Computed values

We ran HSE on Rb₃K₁₁(Se₃)(PO₄)₄ [P1, No. 1] and found that its calculated energy band gap is 2.11 eV. When Al₄Ru₃O₁₂ [P2₁/c, No. 14] is calculated with r²SCAN, the calculated energy band gap is 0.00 eV. When Sr2Fe3O6Te [I-42m] is calculated with r²SCAN, the calculated energy band gap is 1.47 eV. We ran HSE on B₄O₅S [C2, No. 5] and found that its calculated energy band gap is 5.05 eV. When Ca2PtGeP4 [P1] is calculated with r²SCAN, the calculated energy band gap is 0.26 eV. When Y₂NiSiO₆ [P2₁/c, No. 14] is calculated with r2SCAN+U, the calculated energy band gap is 3.98 eV. We ran r2SCAN+rVV10 on MnWSiS₆ [Pc, No. 7] and found that its calculated energy band gap is 0.36 eV. We ran HSE on BiNiO₂F [Imma, No. 74] and found that its calculated energy band gap is 2.87 eV. When BiGa₂O₅ [Pc, No. 7] is calculated with HSE06+D3, the calculated energy band gap is 1.08 eV. When SrMo₈O₁₂ [P4/mnc, No. 128] is calculated with r²SCAN, the calculated energy band gap is 0.00 eV. When Sc2CS [R-3m] is calculated with HSE, the calculated energy band gap is 0.18 eV. We ran HSE on MgPt₃O₄ [Cmmm, No. 65] and found that its calculated energy band gap is 0.83 eV. When Sc₃MgFeCo [R3m, No. 160] is calculated with r²SCAN, the calculated energy band gap is 0.00 eV. When rubidium niobate (RbNbO₃) [R3m, No. 160] is calculated with r²SCAN, the calculated energy band gap is 3.05 eV. When LiSiB₆ [Cmce, No. 64] is calculated with HSE, the calculated energy band gap is 2.37 eV. We ran HSE on Cu5BeTe8Cl8 [Ibam] and found that its calculated energy band gap is 0.85 eV. Experimentally, InGaS3 (P61) has a band gap of 2.73 eV (imaging spectroscopic ellipsometry). We ran r2SCAN+rVV10 on InGaS3 [Pnnm] and found that its calculated energy band gap is 2.20 eV. We ran r²SCAN on RbNiO₂ [I-42d, No. 122] and found that its calculated energy band gap is 1.09 eV. When Bi2MnO4 [P21/c] is calculated with HSE, the calculated energy band gap is 2.46 eV. When Ca₃Cu₈O₁₁ [P2/m, No. 10] is calculated with r2SCAN+U+rVV10, the calculated energy band gap is 1.52 eV. We ran HSE on dolomite-type barium titanium borate [R-3, No. 148] and found that its calculated energy band gap is 4.24 eV. When barium iodate (Ba(IO₃)₂) [P-3, No. 147] is calculated with r²SCAN, the calculated energy band gap is 4.45 eV. We ran r2SCAN+rVV10 on Cu₃InAlBi₃ [P4/nmm, No. 129] and found that its calculated energy band gap is 0.00 eV. When Y4FeAs4O [Cm] is calculated with r2SCAN+rVV10, the calculated energy band gap is 0.00 eV.